Formula & Symmetry & Case & experimental value & Functional & Volume [Å³ per atom] \\
\hline
Se4O9 & R-3 & - & - & MACE-MPA-0+D3(BJ) (machine-learned potential) & 13 \\
LiZn₂GaO₄ & I4̄2m, no. 121 & - & - & r²SCAN & 11 \\
Ca₃Y₂LuRh₆ & Cmmm, no. 65 & - & - & PBEsol & 19 \\
MgZn3O4 & Cmmm & - & - & r²SCAN & 10 \\
WRuRhPt & Pmmm & - & - & HSE06 & 14 \\
HfSn2S6 & R-3 & at 1 GPa & - & HSE06+D3(BJ) & 21 \\
Ti₃Ir₂NiZnAl₂ & Amm2, no. 38 & - & - & LDA & 14 \\
L12-ordered Au₃Cu & - & -2% biaxial strain in the (110) plane & unstrained Au3Cu (Pm-3m): volume 17.07 Å³/atom (diffraction) & EAM (force field) & 15 \\
V₃C₂N & Immm, no. 71 & +1% biaxial strain in the (001) plane & - & GFN1-xTB (tight binding) & 9 \\
Fr₂AgScBr₂Cl₄ & I4/mmm, no. 139 & - & - & optB86b-vdW & 30 \\
K2HfNbO6 & Fm-3m & - & - & LDA & 13 \\
LiNaAlGaS₄ & I4̄, no. 82 & - & - & PET-OMat-S (machine-learned potential) & 22 \\
chalcostibite CuSbS2 & Pnma & - & volume 20.70 Å³/atom (diffraction) & PET-OMat-S+D3(BJ) (machine-learned potential) & 20 \\
CsCaSbCl₆ & P312, no. 149 & - & - & r²SCAN & 37 \\
NbGa & Cmmm, no. 65 & - & - & WC & 16 \\
InSbSe₃ & Cmc2₁, no. 36 & - & - & r2SCAN+D4 & 27 \\
La₃YBi₄ & Cmmm, no. 65 & - & - & r²SCAN & 36 \\
BaTiNb₂O₈ & C2/m, no. 12 & - & - & PBEsol & 16 \\
MoIrGeSi & Cmmm, no. 65 & - & - & r²SCAN & 14 \\
TiAuZnGa & Pmmm & - & - & r2SCAN+SOC & 16 \\
KNa₄Cl₅ & R3̄m, no. 166 & - & - & HSE06 & 24 \\
TiO2 & Pna21 & +1% uniaxial strain along [010] & unstrained TiO2 (P42/mnm): volume 10.39 Å³/atom (diffraction) & r²SCAN & 24 \\
Ti₂N₂O & C2/m, no. 12 & - & - & PBEsol & 11 \\
RbMgSb & P4/nmm & - & - & r²SCAN & 34 \\
2-manganese tetraphosphide & - & +2% biaxial strain in the (010) plane & unstrained MnP4 (P-1): volume 14.61 Å³/atom (diffraction) & MACE-MPA-0+D3(BJ) (machine-learned potential) & 14 \\
BaMgSbH & P3m1, no. 156 & - & - & PET-OMat-S (machine-learned potential) & 26 \\
Au₂In₃ & P3̄m1, no. 164 & - & - & HSE06 & 23 \\
Ca2CdAsSb & Cmc21 & - & - & SevenNet-0 (machine-learned potential) & 28 \\
PbSn₃Se₄ & Cmmm, no. 65 & - & - & vdW-DF3-opt2 & 28 \\
ZrPd₂Zn & P6₃/mmc, no. 194 & - & - & r²SCAN & 17 \\
LaLuPS & R3m, no. 160 & - & - & optB88-vdW & 23 \\
ZrSiC2 & P63mc & -0.75% biaxial strain in the (0001) plane & - & vdW-DF2 & 14 \\